A neutral Cd-on-Zn antisite in CdHg2ZnTe4 [P-4m2] (32-atom cell) was studied in HISS+SOC, where its theoretical largest eigenvalue gap in the neighborhood of the Fermi level equals 0.766 eV and its theoretical electronic gap between occupied and empty levels equals 0.766 eV.
Within DD-r²SCANH, ordered Ga<sub>0.5</sub>Al<sub>0.5</sub>As<sub>0.25</sub>Sb<sub>0.75</sub> [P-4m2, #115] is found to have a theoretical largest eigenvalue gap in the neighborhood of the Fermi level of 1.167 eV and a theoretical electronic gap between occupied and empty levels of 1.167 eV.
Sn substituting for In (site 1 of 2) in InAlP2 [Aem2] (1 in 8) was studied in HSE06, where its theoretical largest eigenvalue gap in the neighborhood of the Fermi level equals 1.627 eV and its theoretical electronic gap between occupied and empty levels equals 0.000 eV. Experiment gives Al0.5In0.5P (alloy, F-43m) a smallest direct gap of 2.69 eV (film, 5 K).
Within HSE06, α-ZrBaP<sub>2</sub>O<sub>8</sub> is found to have a theoretical largest eigenvalue gap in the neighborhood of the Fermi level of 6.159 eV and a theoretical electronic gap between occupied and empty levels of 6.159 eV.
Within HSE06, Al substituting for Hg in HgZnSSe [P2221] (1 in 8) is found to have a theoretical largest eigenvalue gap in the neighborhood of the Fermi level of 1.200 eV and a theoretical electronic gap between occupied and empty levels of 0.000 eV.
Pd substituting for Sc in thortveitite (Sc2Si2O7) [C2/m] (25% Pd) was studied in HSE06, where its theoretical largest eigenvalue gap in the neighborhood of the Fermi level equals 2.399 eV, its theoretical electronic gap between occupied and empty levels equals 1.983 eV, its net spin magnetization integrated over the cell equals 1 Bohr magnetons and its max. atomic spin moment m<sub>s</sub> equals 0.657 Bohr magnetons.
Within HSE06, P substituting for Sn (P<sub>Sn</sub>) in half-Heusler SnCoTa (1/8 substitution) is found to have a theoretical largest eigenvalue gap in the neighborhood of the Fermi level of 1.199 eV and a theoretical electronic gap between occupied and empty levels of 0.000 eV.
Within HSE06, the neutral Cu interstitial (Cu<sub>i</sub>) in K<sub>2</sub>HF [R-3m, #166] (52 atoms per supercell) is found to have a theoretical largest eigenvalue gap in the neighborhood of the Fermi level of 3.873 eV and a theoretical electronic gap between occupied and empty levels of 0.000 eV.